First-principles data

Calculations on quartz-type BPO4 in P3121 with DFT-r2SCAN yield a computed bandgap of 8.10 eV.

Calculations on AlAgLi2 in F-43m, no. 216 with DFT-PBE yield a ΔEf of -0.26 eV atom⁻¹.

With DFT-HSE06, we obtain for scandium nitride (ScN) in P6_3mc, no. 186 (lattice parameters set to InN values) a computed bandgap of 4.07 eV. When unstrained ScN (Fm-3m) is measured, the band gap is 0.9 eV.

Calculations on ScH2Cl in P6/mmm, no. 191 with DFT-PBEsol yield an atomic volume of 13.0 A^3/atom.

Calculations on AlGa2As3 in P3m1, no. 156 (-2.25% biaxial strain in (0001), no Poisson relaxation) with rSCAN yield a hole conductivity effective mass (directional harmonic mean) of 0.188 mₑ.

Calculations on a 2D slab of Sn2TiS3Se3 with DFT-PBEsol (remark: doubtful) yield a WF of 5.95 eV.

Calculations on TaAl2PO8 in P2, no. 3 with DFT-PBE yield a hole conductivity effective mass (directional harmonic mean) of 1.743 mₑ.

Calculations on FeMnP2S6 in C2, no. 5 (+0.75% uniaxial strain parallel to [010]) with rev-vdW-DF2 yield a longest S bond length in the first coordination shell of 2.054 Å and an average strain perpendicular to the loading direction of -0.158 %.

Calculations on FeCrB4 in P-6m2, no. 187 (+2% uniaxial strain parallel to [1-100]) with DFT-PBEsol yield a computed bandgap of 0.00 eV.

With MACE-MPA-0 (machine-learned potential), we obtain for CaPbZr2O6 in Amm2 a lowest zone-centre optic mode frequency (negative when imaginary) of 21.39 cm-1.

With SevenNet-l3i5 (machine-learned potential), we obtain for LiAlSn2O6 in R3 (+1.2% biaxial strain in the (0001) plane) an atomic volume of 11.1 A^3/atom.

With DFT-PBEsol, we obtain for ZrWC2 in P4/mmm an atomic volume of 11.3 A^3/atom.

Calculations on PdCo3 in Cmmm with DFT-PBEsol yield a magnetic moment of 1.36 μB/atom.

With PET-OMAD-S (machine-learned potential), we obtain for GeSc2Se2Te2 in Pmm2, no. 25 (remark: without LO-TO splitting) a highest-frequency Γ mode without LO–TO splitting of 233 cm-1.

With DFT (LDA), we obtain for Ni in Fm-3m a magnetic moment of 0.59 μB/atom. Experiment gives it a saturation moment per atom of 0.6 μB (bulk value).

With CHGNet 0.3.0 (machine-learned potential), we obtain for FeMgO3 in R-3, no. 148 (+4.5% biaxial strain in (0001), no Poisson relaxation) an energy difference ΔE with respect to the unstrained lattice of 35.51 meV per atom and an average in-plane stress (σxx + σyy)/2 (tensile > 0) of 12.40 GPa.

With PBE+U, we obtain for Al12Tl16Eu in I-43m, no. 217 a ΔEf of 0.15 eV atom⁻¹.

With optB86b-vdW, we obtain for ZnSnS2 in R3m, no. 160 (lattice parameters set to SnZnSe2 values) a hole conductivity effective mass (directional harmonic mean) of 0.762 mₑ.

Calculations on SnTiSe4 in P-3m1, no. 164 with DFT (LDA) yield a near-Fermi-level density of states (DOS, window half-width ≈ 0.2 eV) of 0.227 states/eV per atom, a Hill shear modulus of 22.37 GPa, a polycrystalline Young's modulus (Hill) of 56.78 GPa, a stiffness matrix element C11 of 123.9 GPa, a stiffness matrix element C12 of 32.23 GPa and a stiffness matrix element C13 of 18.73 GPa.

With revPBE, we obtain for Mn3IrN in Pm-3m (remark: doubtful) a computed bandgap of 0.00 eV.

With MACE-MPA-0 (machine-learned potential), we obtain for Ba2CoSe2O6Cl2 in Pnnm (-1.5% uniaxial strain along [010]) an atomic volume of 18.6 A^3/atom. Experiment gives unstrained Ba2CoSe2O6Cl2 (Pnnm) a volume of 17.72 Å³/atom (293 K, diffraction).

With DFT-PBEsol, we obtain for Rh3Co in Cmmm, no. 65 (lattice parameters set to CoCu3 values) a near-Fermi-level density of states (DOS, window half-width ≈ 0.2 eV) of 1.631 states/eV per atom, a mean Fermi speed of 3.067 10⁵ m/s, a spin polarization near the Fermi level of -32.70 % and a maximum local spin moment of 1.444 Bohr magnetons.

Calculations on Al2CuNi in P2/m, no. 10 (-1% (001) biaxial strain) with DFT-PBE yield a near-Fermi-level density of states (DOS, window half-width ≈ 0.2 eV) of 0.354 states/eV per atom and a mean Fermi speed of 6.786 10⁵ m/s.

With HSE06@PBE, we obtain for AgRb5Te3 in P-62m, no. 189 (under 1 GPa) a computed bandgap of 1.80 eV.

Calculations on half-Heusler FeTaSb in F-43m, no. 216 with WC yield an effective mass of electrons of 0.34 mₑ.

With DFT-r2SCAN, we obtain for K2ZrO3 in Pnma a longest O bond length in the first coordination shell of 2.107 Å.

Calculations on Ga2Ag2Se3Te in P3m1, no. 156 with rev-vdW-DF2 yield a near-Fermi-level density of states (DOS, window half-width ≈ 0.4 eV) of 0.551 states/eV per atom.

Calculations on Sn2GeSi in R3m, no. 160 (-1% uniaxial strain parallel to [0001]) with DFT-PBEsol yield an atomic volume of 28.9 A^3/atom.

With PET-OMat-S (machine-learned potential), we obtain for zirconium monosulfide (ZrS) in P6_3/mmc, no. 194 an atomic volume of 17.7 A^3/atom. In experiments on ZrS (P4/nmm), the volume is 19.88 Å³/atom (diffraction).

Calculations on calcium oxide (CaO) with DFT (LDA) yield a ⟨ε∞⟩ of 3.879, a static refractive index n(0) averaged over directions of 1.970 and a birefringence (ne − no) of 0.000. Experimentally, it has an electronic permittivity of 3.27 and a refractive index of 1.83 (at 589.3 nm, 293 K).

With PET-OMat-S (machine-learned potential), we obtain for VTiO4 in I-4m2, no. 119 (+3.6% (001) biaxial strain) an energy difference ΔE with respect to the unstrained lattice of 21.23 meV per atom and an average in-plane stress (σxx + σyy)/2 (tensile > 0) of 7.523 GPa.

With DFT-PBE, we obtain for a sheet of Y3Se4 (remark: doubtful) a WF of 5.11 eV.